Simulation summary

When trigonal TiRuV$_{2}$N$_{4}$ (P3m1) is calculated with DFT (PBEsol), the bulk modulus is 265 GPa.
When hexagonal CaAuAs (P$\bar{6}$m2) is calculated with PET-MAD-S 1.6 (machine-learned potential), the bulk modulus is 58 GPa.
We ran DFT (r2SCAN) on Ba2ScSnO6 (Fm-3m) and found that its bulk modulus is 142 GPa.
When tetragonal ScZr$_{2}$Al (P4/mmm) is calculated with HSE12, the bulk modulus is 90 GPa.
When trigonal SrCd$_{2}$Bi$_{2}$ (P$\bar{3}$m1) is calculated with DFT (PBEsol), the bulk modulus is 37 GPa.
When RbCaSbI6 (P312) is calculated with DFT (PBEsol), the bulk modulus is 8 GPa.
When tetragonal Mg$_{3}$ZnZr$_{4}$Rh$_{4}$ (I4mm) is calculated with DFT (PBEsol), the bulk modulus is 105 GPa.
We ran DFT (PBEsol) on orthorhombic Mo$_{2}$RhAl (Pmmm) and found that its bulk modulus is 239 GPa.
We ran DFT (PBEsol) on CoPt2Cu3 (Cmcm) and found that its bulk modulus is 209 GPa.
We ran PET-OMAD-S (machine-learned potential) on orthorhombic ScVO$_{4}$ (Cmcm) and found that its bulk modulus is 84 GPa. In the lab, ScVO4 (zircon, I41/amd) shows a bulk modulus of 178 GPa (300 K, high-pressure powder XRD).
When hexagonal La$_{2}$InCuSi$_{2}$ (P$\bar{6}$m2) is calculated with PET-OMat-S (machine-learned potential), the bulk modulus is 71 GPa.
We ran PET-OMat-S (machine-learned potential) on tetragonal Rb$_{2}$LiTeH (P4/mmm) and found that its bulk modulus is 16 GPa.